Simulation summary

When the (100) facet of ZrSe₂ in #29 (6.7 Å film) is calculated with HSE06@PBE, the calculated bandgap energy is 1.77 eV. Experiment gives bulk ZrSe2 (P-3m1) a band gap of 1.18 eV.

When an ultrathin sheet of Sn₃TeSe₈ in #166 (2 layers) is calculated with sX-LDA, the calculated bandgap energy is 0.41 eV.

We ran LDA on a (111) film of MoO2 (about 8 Å thick) (remark: doubtful) and found that its calculated bandgap energy is 0.00 eV.

We ran MS0 on the (001) facet of ScCo₄Sn₂Ge₄ in #121 (12.4 Å film) and found that its calculated bandgap energy is 0.00 eV.

When a (110) thin film of Ca₃Ga₄Si₂ (about 8 Å thick (on the ordered crystal's own axes), with Y for the outermost Ca) is calculated with vdW-DF-C09, the calculated bandgap energy is 0.00 eV.

We ran PBEsol on the (101) facet of IrNiSn₄ in #123 (10.9 Å film) and found that its calculated bandgap energy is 0.00 eV.

When CsNaCd₂Sb₂ in #164 is calculated with r²SCAN (remark: doubtful: the gap is so narrow that the bands may be crossed or inverted), the calculated bandgap energy is 0.06 eV.

When a (010) film of MnPdTe4 (about 8 Å thick ({11-20} on the underlying hexagonal axes), with Cd for the outermost Mn) is calculated with PBEsol+DMFT, the calculated bandgap energy is 0.00 eV.

We ran WC on the (110) facet of TaRuAu in #107 (11.7 Å film) and found that its calculated bandgap energy is 0.00 eV.

When Al₃GaS₄Se₂ in #8 is calculated with PBEsol, the calculated bandgap energy is 2.38 eV.

When the (110) facet of WRu₃CoSi₅ in #99 (6.2 Å film) is calculated with HSE06, the calculated bandgap energy is 0.00 eV.

We ran HSE06 on the (100) facet of ordered PtGe₀.₅Sn₀.₅ in #59 (4.0 Å film) and found that its calculated bandgap energy is 0.00 eV.

We ran HSE12+SOC on the (100) facet of Y₂IrNi in #11 (5.2 Å film) and found that its calculated bandgap energy is 0.00 eV.

We ran HSE06 on the (010) facet of CaYO₂Cl in #12 (7.9 Å film) and found that its calculated bandgap energy is 4.87 eV.

We ran CAM-B3LYP on Ag2HgGeTe2Se2 in P1 and found that its calculated bandgap energy is 2.73 eV.

When La4Sn2O in I4/mmm is calculated with HSE06, the calculated bandgap energy is 0.00 eV.

When AgSbHF₅ in #107 is calculated with HLE17, the calculated bandgap energy is 2.84 eV.

We ran HSE06 on Rh₂ZnIn₂ in #127 and found that its calculated bandgap energy is 0.00 eV.

We ran HSE06 on the (100) surface of LaCo2AsN in Cmcm (7.5 Å film) and found that its calculated bandgap energy is 0.00 eV. As measured, bulk LaCo2AsN (Cmcm) has a band gap of 0 eV (metallic, no gap).

We ran HSE06 on Ti₂W₁₀AlCu₃ in #42 and found that its calculated bandgap energy is 0.00 eV.

We ran HSE06 on the (100) facet of Ca₂Ni₂GaC in #71 (4.0 Å film) and found that its calculated bandgap energy is 0.00 eV.

When Na2GaAlO4 in I-4 is calculated with HSE06, the calculated bandgap energy is 5.24 eV.

We ran optPBE-vdW on the (11-20) facet of YVN₂ in #194 (7.7 Å film) and found that its calculated bandgap energy is 0.00 eV.

We ran HSE06 on the (10-10) surface of Sc3Ru2PdIn3 in P-62m (19.8 Å film) and found that its calculated bandgap energy is 0.00 eV.